First-principles data

crystal & space group & case & theory & remark & result & experiment \\
\hline
Hf$_{5}$ZnSb$_{3}$ & P6$_{3}$/mcm, #193 & - & AM05 & - & density of states within about 0.4 eV of the Fermi energy 0.479 states/eV per atom & - \\
LaCuPdSb$_{2}$ & Cmme, #67 & - & HISS & - & density of states within about 0.4 eV of the Fermi energy 0.285 states/eV per atom & - \\
Ca$_{2}$Rh$_{3}$Ni & R$\bar{3}$m, #166 & Co substitutional on Ni, 1 out of 4 & DFT (PBEsol) & - & density of states within about 0.4 eV of the Fermi energy 1.021 states/eV per atom; spin polarization ratio near the Fermi energy -9.93 %; total magnetic moment per cell 1.363 μ_B; highest spin moment of any atom 1.196 μ_B & - \\
Cu$_{4}$O$_{3}$ & I4$_{1}$/amd, #141 & - & rev-vdW-DF2 & - & density of states within about 0.4 eV of the Fermi energy 0.449 states/eV per atom; spin polarization ratio near the Fermi energy 5.11 %; highest spin moment of any atom 0.249 μ_B & ordered moment 0.46 μB (single crystal, for Cu, single-crystal neutron diffraction) \\
TiMo3Se2Te6 & P3m1 & Sb substituting for Mo (site 2 of 3), 11.1% Sb & DFT-LDA & - & density of states within about 0.4 eV of the Fermi energy 0.455 states/eV per atom & - \\
Co$_{3}$Cu$_{2}$NiAl$_{6}$ & Pm, #6 & - & DFT (PBEsol) & doubtful & density of states within about 0.4 eV of the Fermi energy 0.486 states/eV per atom & - \\
B2 TiRu & Pm$\bar{3}$m, #221 & Pb substitutional on Ru, 1 out of 16 & r2SCAN meta-GGA & - & density of states within about 0.4 eV of the Fermi energy 0.376 states/eV per atom & - \\
TaCo$_{2}$Cu & Fm$\bar{3}$m, #225 & Mn substitutional on Ta, 1 out of 8 & r2SCAN meta-GGA & - & density of states within about 0.4 eV of the Fermi energy 0.568 states/eV per atom; spin polarization ratio near the Fermi energy 5.15 %; total magnetic moment per cell 5.39 μ_B; highest spin moment of any atom 3.299 μ_B & - \\
Cu3Au-type CrPt$_{3}$ & - & Co substitutional on Pt, 1 out of 24 & r2SCAN meta-GGA & doubtful: the cells may be in different spin or electronic states, so their differences needn't come from the stated change & density of states within about 0.4 eV of the Fermi energy 1.016 states/eV per atom; spin polarization ratio near the Fermi energy 52.34 %; total magnetic moment per cell 26.64 μ_B & - \\
Mg14GaSn & Amm2 & neutral H interstitial, 32-atom cell & HSE06 hybrid DFT & - & density of states within about 0.4 eV of the Fermi energy 0.327 states/eV per atom & - \\
Mg$_{5}$Al$_{9}$ & R$\bar{3}$m, #166 & neutral Al-on-Mg antisite defect (16-fold site), 56-atom host supercell & r2SCAN meta-GGA & - & density of states within about 0.4 eV of the Fermi energy 0.385 states/eV per atom & - \\
Y$_{3}$PtAu$_{2}$In$_{3}$ & P31m, #157 & neutral interstitial H atom, 27-atom host supercell & SCAN+rVV10 & - & density of states within about 0.4 eV of the Fermi energy 0.404 states/eV per atom & - \\
Ti$_{3}$Ta$_{2}$NbRu$_{6}$ & P$\bar{3}$m1, #164 & neutral Nb-on-Ru antisite defect (next to 1 Nb, 3 Ta and 4 Ti), 36-atom host supercell & HISS & - & density of states within about 0.4 eV of the Fermi energy 0.302 states/eV per atom & - \\
Nb$_{2}$RhAl$_{3}$ & P6$_{3}$/mmc, #194 & - & HSE12 & - & density of states within about 0.4 eV of the Fermi energy 0.426 states/eV per atom & - \\
Ir4Ni5 & I4/mmm & - & r2SCAN meta-GGA & - & density of states within about 0.4 eV of the Fermi energy 1.390 states/eV per atom & - \\
Co$_{3}$NiSi$_{8}$ & P4/mmm, #123 & - & DFT (PBEsol) & - & density of states within about 0.4 eV of the Fermi energy 0.280 states/eV per atom & - \\
Co$_{6}$AgCu & C2/m, #12 & Ir substitutional on Co (next to 2 Ag, 8 Co and 2 Cu), 1 out of 24 & optB88-vdW & - & density of states within about 0.4 eV of the Fermi energy 1.229 states/eV per atom; spin polarization ratio near the Fermi energy -69.51 %; total magnetic moment per cell 38.22 μ_B; highest spin moment of any atom 1.676 μ_B & - \\
Zr$_{4}$NbZn$_{3}$ & P4/mmm, #123 & vanadium substitutional on Nb, 1 out of 4 & r2SCAN meta-GGA & - & density of states within about 0.4 eV of the Fermi energy 0.767 states/eV per atom; spin polarization ratio near the Fermi energy -3.15 %; total magnetic moment per cell 2.868 μ_B; highest spin moment of any atom 2.382 μ_B & - \\
Ti3Pd5 & P4/mmm & - & BEEF-vdW & - & density of states within about 0.4 eV of the Fermi energy 0.833 states/eV per atom & - \\
ordered W$_{0.2}$Mo$_{0.8}$N & P$\bar{6}$m2, #187 & P substitutional on N (site 3 of 3), 1 out of 20 & optPBE-vdW & - & density of states within about 0.4 eV of the Fermi energy 0.549 states/eV per atom & - \\
Fe3PtNi4 & I4/mmm & neutral Pt vacancy, 32-atom cell & r2SCAN meta-GGA & - & density of states within about 0.4 eV of the Fermi energy 0.605 states/eV per atom; spin polarization ratio near the Fermi energy -53.32 %; total magnetic moment per cell 49.02 μ_B; highest spin moment of any atom 3.208 μ_B & - \\
D019 Fe$_{3}$Ge & - & - & DFT (PBEsol) & - & density of states within about 0.4 eV of the Fermi energy 0.858 states/eV per atom; spin polarization ratio near the Fermi energy -22.47 %; highest spin moment of any atom 2.079 μ_B & ordered moment 2 μB (hexagonal kagome, Mn3Sn type, for Fe) \\
MoSi2-type Ti$_{2}$Pd & I4/mmm, #139 & In substitutional on Ti, 1 out of 18 & HSE06 hybrid DFT & - & density of states within about 0.4 eV of the Fermi energy 0.567 states/eV per atom & - \\
LiIrGa$_{2}$ & Fm$\bar{3}$m, #225 & Si substitutional on Ga, 1 out of 16 & DFT-LDA & - & density of states within about 0.4 eV of the Fermi energy 0.403 states/eV per atom & - \\
Nb$_{12}$PtSn$_{3}$ & Pmmm, #47 & - & r2SCAN+SOC & - & density of states within about 0.4 eV of the Fermi energy 0.969 states/eV per atom & - \\
hexagonal YSi$_{2}$ & - & Pt substitutional on Si, 1 out of 16 & HISS & - & density of states within about 0.4 eV of the Fermi energy 0.362 states/eV per atom & - \\
ZrNi$_{5}$Si & P4/mmm, #123 & Fe substitutional on Ni (12-fold site), 1 out of 20 & DFT-LDA & - & density of states within about 0.4 eV of the Fermi energy 0.358 states/eV per atom & - \\
BaAgSi & P2$_{1}$3, #198 & Sr substitutional on Ba, 1 out of 8 & r2SCAN meta-GGA & - & density of states within about 0.4 eV of the Fermi energy 0.489 states/eV per atom & - \\
TaFePd$_{14}$ & P4/mmm, #123 & neutral missing Pd atom (site 5 of 5), 32-atom host supercell & TM & - & density of states within about 0.4 eV of the Fermi energy 0.949 states/eV per atom; spin polarization ratio near the Fermi energy -11.52 %; total magnetic moment per cell 8.623 μ_B; highest spin moment of any atom 3.322 μ_B & - \\
Mg$_{5}$LaAg$_{4}$ & P4/mmm, #123 & - & r2SCAN meta-GGA & - & density of states within about 0.4 eV of the Fermi energy 0.427 states/eV per atom & - \\
SrMo6Se8 & R-3 & - & mBEEF & - & density of states within about 0.4 eV of the Fermi energy 0.383 states/eV per atom & - \\
Ba2Ag & P-3m1 & - & HSE03 & - & density of states within about 0.4 eV of the Fermi energy 0.980 states/eV per atom & - \\